Formula  Symmetry  System  lab value  Theory  Remark  Result
α-tin monosulfide  -  (0 1 0) surface plane, 4.0 Å thick film  bulk SnS (herzenbergite, Pnma): band gap = 1.1 eV (indirect)  PBE  -  calculated energy band gap 1.25 eV
stishovite (silica)  -  (1 0 1) surface plane, 4.5 Å thick film  SiO2 (phase not stated): electron affinity = 0.9 eV  PBE+D4  -  conduction band minimum below the vacuum level 2.09 eV
SiC4  R3m  N substituting for C (site 8 of 8), 1 in 32  -  LDA  doubtful: it includes the strain energy of another functional's geometry  substitution energy E_sub -1.65 eV
MoSSe  Pm  -  -  PBE+D3(BJ)  -  a-axis lattice constant 5.560 angstrom; unit-cell parameter b 3.212 angstrom; lattice constant c 12.43 angstrom; crystallographic density D_x 6.193 g/cc; avg. NN distance r_NN 2.441 angstrom; ∠(a, c) of the conventional cell 90.00 deg
TlZr3  Pm-3n  Bi replacing Tl, 1 out of 8  -  PBEsol  -  substitution energy E_sub -0.19 eV
β-potassium bismuth sulfide  -  (11-20) surface plane, 6.1 Å thick film  -  PBEsol  -  conduction band minimum below the vacuum level 3.44 eV
Nb2PdS3Se3  Cm  -  -  MACE-MPA-0 (machine-learned potential)  doubtful: it includes the strain energy of another functional's geometry  heat of formation -0.73 eV per atom
chalcostibite copper antimony disulfide  Pnma  (1 0 0) surface plane, 9.2 Å thick film  CuSbS2 (Pnma): electron affinity = 3.43 eV (XPS)  PBE  -  conduction band minimum below the vacuum level 4.16 eV
NbCrSe4  Pmn2_1  -  -  HSE06  -  calculated energy band gap 0.00 eV
Ti2LaLiO6  Pmm2  Hf replacing Ti, 1 out of 8  -  r2SCAN  doubtful  substitution energy E_sub -0.70 eV
alpha-Si3N4  P31c  B substituting for Si (site 2 of 2), 1 in 12  undoped Si3N4 (P31c): optical gap = 5.6 eV (powder, diffuse reflectance edge)  r2SCANh  -  calculated largest energy gap near the Fermi level 5.322 eV; calculated energy separation between the highest filled and lowest empty states 0.000 eV
WSSe  Cm  -  -  PET-OMat-S+D3(BJ) (machine-learned potential)  -  cell volume per atom 18.8 A^3/atom
SnMn3  P6_3/mmc  (0001) surface plane, 8.6 Å thick film  -  PBE  -  DOS near E_F (about ±0.2 eV) 1.071 states/eV per atom; degree of spin polarisation around E_F -10.69 %; max. atomic spin moment m_s 2.955 Bohr magnetons
Ni2GeSi  Pmn2_1  (1 0 0) surface plane, 6.7 Å thick film  -  LDA  -  WF 4.69 eV
ZrHf2S6  R-3  -  -  LDA  -  electron effective mass m* 0.49 m₀
Al2Cu2Pt  -  slab model of the (001) surface, ~13 Å thick ({110} of the parent tetragonal lattice), outermost Cu replaced by Co  -  PBE+rVV10L  -  DOS near E_F (about ±0.2 eV) 0.647 states/eV per atom; degree of spin polarisation around E_F -51.27 %; max. atomic spin moment m_s 0.942 Bohr magnetons